r²SCAN predicts that Cr₄InGa [P4/nmm] (remark: doubtful) has an E_form of 0.2 eV per atom.
LDA gives C₂HgN₂Se₂ [C2/m] (at 1 GPa) a cell volume per atom of 18 Å^3/atom.
SevenNet-0 (machine-learned potential) predicts that ScAgZn₆ [P4/mmm] (remark: doubtful: it relaxed to a cell whose proportions differ from the given one's by over 8%) has an E_form of -0.2 eV per atom.
Measurements on Ca3SiO (Pnma) find a band gap of 0.87 eV (powder, diffuse reflectance). LC-ωPBE gives Ca3SiO [Pnma] a calculated band gap E_g of 4.7 eV.
HSE06 predicts that Mn₂AgSnTe₄ [I4̄2m] has a largest local magnetic moment (spin contribution) of 4.432 μB.
HSE06 predicts that Mg₄ZnSe₂Te₃ [Cm] has a calculated band gap E_g of 2.5 eV.
r²SCAN predicts that Sr₂MnReO₆ [Fm3̄m] (remark: doubtful) has a cell volume per atom of 12 Å^3/atom.
r2SCAN-L predicts that Ga₅Al₂Sb₇ [I4̄m2] has a hole conductivity effective mass (directional harmonic mean) of 0.098 mₑ.
HSE06 predicts that YbI₂ [Pnnm] has a strong optical absorption onset E_onset at 10 μm⁻¹ of 5.551 eV, a reflectivity at 589 nm of 10.40 %, a RI at 589 nm of 1.952, an Im(ñ) at 589 nm of 0.000, a RI at 193 nm of 2.713 and an Im(ñ) at 193 nm of 1.061.
PBEsol gives CrAl5 [P-62m] a magnetic moment of 0.2 Bohr magnetons per atom.
LDA gives B₅AlN₄P₂ [R3] (-0.5% (0001) biaxial strain) a m_e* of 0.75 mₑ.
HSE06 predicts that MgAg₂SiTe₄ [I4̄2m] (-0.5% uniaxial strain parallel to [110]) has a calculated minimum direct band gap of 1.417 eV, a hole conductivity effective mass (directional harmonic mean) of 0.323 mₑ, an energy difference ΔE with respect to the unstrained lattice of 0.116 meV per atom and a σ_uniaxial (tensile > 0) of -0.218 GPa.
HSE06 predicts that Cu₂ZnGeS₃Te [P1] (at 6 GPa) has a calculated minimum direct band gap of 1.208 eV.
PET-OMat-S (machine-learned potential) gives MnPt10 [C2/m] a Voigt–Reuss–Hill shear modulus of 57.68 GPa, a modulus of elasticity (Hill average) of 158.7 GPa, a Voigt-Reuss-Hill Poisson ratio ν_VRH of 0.375, a speed of sound (longitudinal, polycrystalline) of 3.837 km s⁻¹, an aggregate shear-wave velocity V_S of 1.713 km s⁻¹ and a Debye temperature (elastic) of 231.3 K.
r2SCAN+rVV10 predicts that MgAsP [C222] has a strong optical absorption onset E_onset at 10 μm⁻¹ of 2.331 eV, a reflectivity at 589 nm of 33.90 %, a RI at 589 nm of 3.777, an Im(ñ) at 589 nm of 0.186, a RI at 193 nm of 1.568 and an Im(ñ) at 193 nm of 2.560.
r2SCAN+D3(BJ) gives CsHg₂TlTe₄ [I222] (remark: doubtful: it includes the strain energy of another functional's geometry) an E_form of -0.4 eV per atom.